Calculated properties

With r2SCAN meta-GGA, we obtain for TaRhZn (space group I4mm) a volume of 15.0 Å³ per atom.
With r2SCAN+U, we obtain for CdMn3O4 (space group P-43m) a volume of 14.0 Å³ per atom.
Calculations on CrRuAl3 (space group Cmmm) with r2SCAN meta-GGA yield a volume of 14.1 Å³ per atom.
Calculations on Ga3MoO6 (space group P-3m1) with r2SCAN+rVV10 yield a volume of 10.5 Å³ per atom.
Calculations on hexagonal Ni3N with r2SCAN+rVV10 yield a volume of 9.5 Å³ per atom.
As measured, BiNbO4 (P-1) has a volume of 13.55 Å³/atom (diffraction). Calculations on BiNbO4 (space group R3) with SCAN yield a volume of 19.9 Å³ per atom.
With r2SCAN+rVV10, we obtain for TiCoZnSb2 (space group Pmn2_1) a volume of 19.7 Å³ per atom.
With r2SCAN+rVV10, we obtain for Ga2TiS5 (space group P2_1/m) (NM calculation) a volume of 22.0 Å³ per atom.
With r2SCAN+rVV10, we obtain for NiCu2GeP4 (space group P1) a volume of 15.6 Å³ per atom.
With r2SCAN+rVV10, we obtain for C16TeS2 (space group P-1) a volume of 12.8 Å³ per atom.
Calculations on NaCuNi3O8 (space group R-3m) with HSE06 hybrid DFT yield a volume of 11.9 Å³ per atom.
With r2SCAN meta-GGA, we obtain for Hf5Ti2B2 (space group Pmmn) a volume of 17.2 Å³ per atom.
Calculations on BiB2Se6 (space group P2_1/c) with r2SCAN+rVV10 yield a volume of 22.8 Å³ per atom.
With r2SCAN meta-GGA, we obtain for TiCrGe (space group I4/mmm) a volume of 15.2 Å³ per atom.
Calculations on CaIrGe2 (space group Cmcm) with BEEF-vdW yield a volume of 19.7 Å³ per atom.
With r2SCAN meta-GGA, we obtain for PrZn3WN5 (space group P21) a volume of 13.6 Å³ per atom.